[r²SCAN+U] BaCaV2O7 (Pnma): bulk modulus = 55 GPa
[r²SCAN] SrLa2Te4 (I-42d, #122): calculated band gap = 1.66 eV
[r²SCAN, harmonic] orthorhombic calcium hafnium oxide: lowest optical phonon at Γ (negative if imaginary) by r2SCAN = 86 cm⁻¹, highest phonon at Γ without the LO shift by r2SCAN = 794 cm⁻¹, lowest phonon among the waves that double the cell (negative if imaginary) by r2SCAN = 66 cm⁻¹, most imaginary phonon (negative, or 0 if there is none) by r2SCAN = 0 cm⁻¹, top of the phonon spectrum by r2SCAN = 794 cm⁻¹, mean phonon frequency by r2SCAN = 323 cm⁻¹
[r²SCAN] yttrium iridate (Y2Ir2O7) (Fd-3m, #227), (331) surface plane: surface energy = 1.72 J/m²
[r²SCAN] MoOs3 (P63/mmc, #194), wavelength: 633, thickness: 10: least plasma energy over polarisations = 5.27 eV, ratio of the second-greatest to the greatest of the three principal plasma energies = 0.61, reflectance at 633 nm = 51 %, plasmonic quality −ε1/ε2 at 633 nm = 0.00, lightness L* = 77, redness a* = 2
[r²SCAN] La3HgO2 (Immm, #71), (013) surface plane: work function = 2.60 eV
[r²SCANh] β-HfB2O5: volume = 8.4 Å³ per atom
[G0W0 with spin-orbit coupling] AgMgInTe3 (Cm, #8): calculated band gap = 1.35 eV
[r²SCAN+U, with HSE06's ε∞] Ni5ZrO4(BO3)2 (Pmc21, #26): static dielectric constant = 12.2
[r²SCAN] Cs2PtC2 (P-3m1, #164), (10-10) surface plane: ionization potential = 1.39 eV
[r²SCAN] La3Ga5SnO14 (P3, #143): volume = 13.3 Å³ per atom [observed: La3Ga5SnO14 (P321): volume 13.19 Å³/atom (diffraction)]
[r²SCAN, from the optical spectrum] CuRuO4 (Pnc2): plasma energy of the free electrons = 1.88 eV
[r²SCAN+D4] Sb2Se2S (R-3m): density = 5.46 g/cm³, energy above competing phases = 25 meV/atom
[r²SCAN] Pd4AuB (C2/m, #12), (11-2) surface plane: work function = 4.76 eV
[a thermal average over PBEsol's bands (fitted to HSE06's)] CsErO2 (P63/mmc, #194): electrons' conductivity mass on HSE06's bands = 0.459 mₑ
[r²SCAN+rVV10] Ga4Se3S (P63mc): electrons' distance to the next band at their edge = 0.13 eV, holes' least distance to the next band, among the states near their edge = 0.31 eV, hole mass in the lightest direction = 0.17 mₑ, hole mass in the heaviest direction = 1.86 mₑ, distance from the holes' edge to the other spin's = 0.00 eV, holes' distance to the next band at their edge = 0.72 eV
[r²SCAN] Fe5Ga3 (Cmmm, #65): mean ε2 of the transitions between bands from 800 to 2500 nm = 34.8, mean absorption of a small sphere in water from 700 to 1350 nm = 5.3 μm² per μm³, mean absorption of a small sphere in water from 400 to 700 nm = 19.1 μm² per μm³
[PBEsol, at 300 K with vibrations] ZrTi5N4 (C2/m): volume at 300 K with vibrations by PBEsol = 11.77 Å³ per atom
[r²SCAN] YPd2B2C (I4/mmm): root-mean-square Fermi velocity = 4.97 10⁵ m/s, plasma frequency along a = 4.89 eV, plasma frequency along b = 4.89 eV, plasma frequency along c = 5.11 eV
[r²SCAN+rVV10] RbIn2As2 (P63/mmc, #194), (11-23) surface plane: surface energy = 0.48 J/m²
[r²SCAN+rVV10] 2H-molybdenum(IV) sulfide (P63/mmc, #194): calculated band gap = 1.03 eV
[HSE06+D3] CuIn3Se5 (P1, #1): calculated band gap = 1.27 eV [observed: CuIn3Se5 (phase not stated): band gap 1.23 eV]
[Boltzmann equation in r²SCAN, with Zn's mass set to 200.6] Cu2ZnSiSeS3 (Cm, #8), temperature: 300, mass of: Zn, mass: 200.6: share of the lattice thermal conductivity that is tunnelling between modes at 300 K by the Boltzmann equation in r2SCAN, with one element's mass changed = 1.67 %, share of the heat-carrying phonons' scattering that is by four-phonon collisions at 300 K by the Boltzmann equation in r2SCAN, with one element's mass changed = 11.5 %, free path beyond which half of the heat is carried at 300 K by the Boltzmann equation in r2SCAN, with one element's mass changed = 217.7 nm, lattice thermal conductivity along a at 300 K by the Boltzmann equation in r2SCAN, with one element's mass changed = 6.28 W/(m K), lattice thermal conductivity along b at 300 K by the Boltzmann equation in r2SCAN, with one element's mass changed = 5.88 W/(m K), lattice thermal conductivity along c at 300 K by the Boltzmann equation in r2SCAN, with one element's mass changed = 5.19 W/(m K)
[PBEsol] Sc4Zn (C2/m), wavelength: 633, thickness: 10: least plasma energy over polarisations = 2.05 eV, ratio of the second-greatest to the greatest of the three principal plasma energies = 0.96, reflectance at 633 nm = 57 %, plasmonic quality −ε1/ε2 at 633 nm = 0.18, lightness L* = 80, redness a* = 0.00